VAu2 (Cmcm) | vdW-DF2 | E_form: 0.0 eV atom⁻¹
calciotantite (Ta4CaO11) | GGA-PBE | electronic dielectric constant: 5.15
In2Li2SiSe6 (No. 9), on the r2SCAN+rVV10 structure | B3LYP | theoretical minimum vertical gap between the valence and conduction bands: 2.79 eV [experiment: band gap 2.54 eV (powder)]
BiAgCs2Br6 double perovskite | r2SCAN+D4 | theoretical minimum vertical gap between the valence and conduction bands: 2.70 eV [experiment: BiAgCs2Br6 (Fm-3m): smallest direct gap 2.5 eV (film, optical absorption)]
FeK2Ge3Se8 (No. 4) | r2SCAN+rVV10 | energy of cohesion: 3.54 eV atom⁻¹
beta-UO3 (No. 4) | r2SCAN meta-GGA | volume: 15 Å³/atom [experiment: UO3 (Pm-3m): volume 18.06 Å³/atom (diffraction)]
CoTiO3 (R-3) | revTPSS | E_form: -2.2 eV atom⁻¹ [experiment: formation enthalpy -1207.5 kJ/mol (trigonal, 298 K)]
hcp Zn (P63/mmc) | BLYP (remark: it relaxed far from the starting structure) | longitudinal sound speed: 3.22 km s⁻¹ | transverse speed of sound: 1.85 km s⁻¹ | T_Debye: 198 K [experiment: longitudinal speed of sound 4.17 km/s (polycrystal, 293 K), transverse speed of sound 2.41 km/s (293 K, isotropic solid), Debye temperature 327 K (hcp, approximate)]
C15 Mo2Zr (No. 227) | optB86b-vdW | E_form: -0.1 eV atom⁻¹ [experiment: formation enthalpy -17.4 kJ/mol (powder, high-temperature direct synthesis calorimetry)]
antifluorite K2O | optB88-vdW | volume: 22 Å³/atom [experiment: volume 22.22 Å³/atom (diffraction)]
rock-salt LiBr | rVV10 | a-axis length: 5.485 angstrom [experiment: a = 5.5 Å (rock-salt, powder X-ray diffraction)]
ReCl3 (No. 166) | optB86b-vdW | volume: 25 Å³/atom [experiment: volume 26.13 Å³/atom (diffraction)]
Nb2Rb3AsSe11 (No. 9) | PBE0 | theoretical minimum vertical gap between the valence and conduction bands: 2.78 eV
CdSb (No. 61) | r2SCAN meta-GGA | electronic dielectric constant: 20.7
Pb2V3O18Se5 (No. 62) | B3LYP (remark: in its own antiferromagnetic order) | net magnetic moment μ: 0.0 μB/atom
C14 Mn2Sc (No. 194) | BEEF-vdW, with its ensemble's spread | E_form: -0.2 eV atom⁻¹
ScGdS3 (No. 62) | GGA-PBEsol | a-axis length: 7.012 angstrom | unit-cell edge length b: 9.373 angstrom | lattice parameter c: 6.304 angstrom [experiment: a = 7.036, b = 9.457, c = 6.383 Å (diffraction, on the paper's own axes)]
CaF2-type CoSi2 | rev-vdW-DF2 | volume: 13 Å³/atom [experiment: volume 12.87 Å³/atom (diffraction)]
YAP (AlYO3) | rev-vdW-DF2 | E_form: -3.6 eV atom⁻¹ [experiment: formation enthalpy -1813.4 kJ/mol (perovskite, 298 K)]
fersmite (Nb2CaO6), on the r2SCAN+D4 structure | r2SCAN meta-GGA (remark: of the electrons alone, at long wavelengths) | real part of the refractive index: 2.10 | refractive index anisotropy (Δn): 0.119 [experiment: refractive index 2.07 (fersmite, single crystal, least principal value)]
half-Heusler CoZrSb | RPBE | longitudinal sound speed: 5.40 km s⁻¹ | transverse speed of sound: 3.10 km s⁻¹ | T_Debye: 381 K [experiment: longitudinal speed of sound 5.488 km/s (half-Heusler, ceramic), transverse speed of sound 3.12 km/s (give or take 0.22, at room temperature, by ultrasonic pulse-echo, on a polycrystal), Debye temperature 392 K (polycrystal, from elastic constants, from speeds of sound)]
SbSBr (No. 62) | GGA-PBEsol | a-axis length: 8.157 angstrom | unit-cell edge length b: 3.911 angstrom | lattice parameter c: 9.856 angstrom [experiment: a = 8.178, b = 3.934, c = 9.7 Å (diffraction, on the paper's own axes)]
wurtzite CdSe (P63mc) | r2SCAN meta-GGA | isotropic Young's modulus: 41.0 GPa | elastic modulus C11: 72.6 GPa | elastic modulus C12: 44.0 GPa | elastic modulus C13: 37.1 GPa | elastic modulus C33: 81.9 GPa [experiment: Young's modulus 41 GPa (polycrystal, 298 K), C11 74 GPa (hexagonal, class 6mm), C12 45.2 GPa, C13 38.9 GPa (hexagonal, single crystal, 298 K), C33 83.6 GPa (hexagonal, single crystal, constant electric field)]
alpha-GeSe (Pnma) | PET-MAD (a learned potential that was trained on r2SCAN), at its own relaxed structure and not DFT's | volume: 25 Å³/atom [experiment: volume 22.91 Å³/atom (diffraction)]
TaPbSe2 (No. 187) | AM05 | E_form: -0.7 eV atom⁻¹
NaClO3 (No. 198) | r2SCAN0 | a-axis length: 6.499 angstrom [experiment: a = 6.576 Å (single crystal, 298.2 K, X-ray diffraction)]
pyrite-type RuS2 (Pa-3), on the r2SCAN structure | r2SCAN's gap plus its shift to 300 K, by r2SCAN's harmonic phonons, and in part a learned potential's expansion of a structure that it relaxed and DFT didn't | theoretical band gap: 0.8 eV [experiment: band gap 1.3 eV]
Nb2Bi2SrO9 (No. 36) | revPBE (remark: the highest of several in any direction) | ωLO(Γ): 831 cm⁻¹
α-NbO2 (I41/a) | revPBE (remark: of the electrons alone, at long wavelengths) | real part of the refractive index: 3.46 | refractive index anisotropy (Δn): 0.206
delafossite CuLaO2 (No. 166) | r2SCAN0 | theoretical band gap: 4.7 eV
KSb5S8 (No. 7) | HSE06 hybrid DFT | theoretical minimum vertical gap between the valence and conduction bands: 2.39 eV [experiment: optical gap 1.82 eV (crystalline)]
AuSrSi3 (No. 107) | MS2 | E_form: -0.3 eV atom⁻¹